First-principles data

Rh3Ir (Pm-3m), -1.5% uniaxial strain along [001]
functional: LDA+SOC
calculated band-gap energy: 0.00 eV

TaAu3 (P-6m2)
functional: EAM (force field)
volume: 17.5 Å³ per atom

stannite Cu2ZnSiTe4, -0.75% uniaxial strain along [110]
functional: DFT-PBEsol
strain energy Es: 0.328 meV/atom
uniaxial stress σ (positive in tension): -0.540 GPa

triclinic Ag2AlGaS3Te (P1, No. 1)
functional: MACE-MPA-0 (machine-learned potential)
Hill shear modulus: 16.15 GPa
Young's modulus (Voigt–Reuss–Hill average): 43.48 GPa
frequency of the highest optical mode at Γ in the computed cell: 389.3 cm^-1
enthalpy of mixing ΔH_mix from the C2 end members Ag2Al2S3Te and Ag2Ga2S3Te: -1.124 meV/atom
Voigt-Reuss-Hill Poisson ratio ν_VRH: 0.346
longitudinal acoustic velocity (polycrystalline average): 3.864 km/s

cubic YCrF6 (Fm-3m, No. 225)
functional: DFT-PBEsol
remark: without LO-TO splitting
highest Γ-point phonon frequency: 642 cm^-1

zircon-type LuPO4, -3% uniaxial strain along [001]
functional: DFT-r2SCAN
volume: 11.3 Å³ per atom
experiment: unstrained LuPO4 (I41/amd): volume 11.44 Å³/atom (298 K, diffraction)

HfVAl6 (P4/mmm)
functional: DFT-PBEsol
wavenumber of the lowest-lying optical phonon at the Brillouin zone centre (negative if imaginary): 135.7 cm^-1
ρph(300 K) in the ab plane: 17.78 μΩ-cm
phonon-limited resistivity along the c axis at 300 K: 26.70 μΩ-cm
λ: 0.115
electron mean free path at 300 K: 15.05 nm

trigonal Cu3CdZn2O6 (P3m1, No. 156)
functional: DFT (LDA)
electronic density of states near the Fermi level (within about 0.4 eV): 0.690 states/eV per atom
largest atomic spin magnetic moment: 0.004 μ_B

monoclinic LiAuAs2 (C2/m, No. 12)
functional: SevenNet-0 (machine-learned potential)
formation enthalpy: -0.22 eV per atom

rhombohedral Na2CuSnCl6 (R3, No. 146)
functional: PET-MAD-S 1.6 (machine-learned potential)
bulk modulus: 34 GPa

tetragonal Ag2AlBS4 (I-4, No. 82)
functional: MACE-MPA-0 (machine-learned potential)
Hill shear modulus: 22.60 GPa
Young's modulus (Voigt–Reuss–Hill average): 61.40 GPa
elastic stiffness c11: 104.2 GPa
elastic stiffness c12: 60.75 GPa
elastic stiffness c13: 60.11 GPa
elastic stiffness c33: 85.43 GPa

monoclinic K2Li2ThO4 (C2/m, No. 12), -2.25% biaxial strain in the (001) plane, other dimensions held
functional: DFT-r2SCAN
remark: without LO-TO splitting
highest Γ-point phonon frequency: 579 cm^-1

tetragonal Cs2K2OCl2 (I4/mmm, No. 139)
functional: MS-B86bl
volume: 37.3 Å³ per atom

tetragonal TaVSi2P2 (P4mm, No. 99)
functional: DFT-PBEsol
volume: 13.9 Å³ per atom

tetragonal Y3Au2Si (P4/mmm, No. 123)
functional: DFT-r2SCAN
electronic density of states near the Fermi level (within about 0.2 eV): 0.602 states/eV per atom
direction-averaged Drude plasma frequency: 4.384 eV
ħω_p,ab: 4.691 eV
c-axis unscreened plasma energy: 3.695 eV
(ρλ)_avg over directions: 15.48 10⁻¹⁶ Ω m²
(ρλ)_ab: 13.06 10⁻¹⁶ Ω m²

monoclinic CaMgAsN3 (P2_1, No. 4)
functional: DFT-HSE06
remark: doubtful: it includes the strain energy of another functional's geometry
enthalpy of mixing ΔH_mix from the Cmc21 end members Mg2AsN3 and Ca2AsN3: 0.151 meV/atom

beta-cristobalite SiO2 (I-42d, No. 122), +3.6% shear strain between [110] and [001]
functional: DFT-HSE06
calculated band-gap energy: 7.65 eV
experiment: unstrained SiO2 (phase not stated): band gap 9.0 eV (300 K)

hexagonal CaAg5 (P6/mmm, No. 191)
functional: DFT-PBEsol
formation enthalpy: -0.16 eV per atom

monoclinic Zn2Sn2Bi3As (C2, No. 5)
functional: DFT-HSE06
formation enthalpy: -0.03 eV per atom

trigonal Re2SSe3 (P-3m1, No. 164)
functional: DFT-r2SCAN
electronic density of states near the Fermi level (within about 0.4 eV): 0.628 states/eV per atom

cubic Ba2ZrGeO6 (Fm-3m, No. 225)
functional: PET-OMAD-S (machine-learned potential)
bulk modulus: 162 GPa

ilmenite-type NaNbO3
functional: DFT (LDA)
calculated minimum direct band gap: 4.095 eV
experiment: NaNbO3 (Pbcm): smallest direct gap 4.45 eV (295 K, spectroscopic ellipsometry)

La3ScS6 (P3m1)
functional: DFT-r2SCAN
static εr: 23.3

tetragonal Hf4RhIn (P4/mmm, No. 123), +2.4% biaxial strain in the (001) plane, other dimensions held
functional: TASK
electronic density of states near the Fermi level (within about 0.2 eV): 0.527 states/eV per atom